| Formula | Symmetry | Theory | Volume per atom [Å³/atom] | measured |
|---|---|---|---|---|
| CdP2 | No. 98 | r²SCANh | 22.3 | CdP2 (Pna21): volume = 23.07 Å³/atom (diffraction) |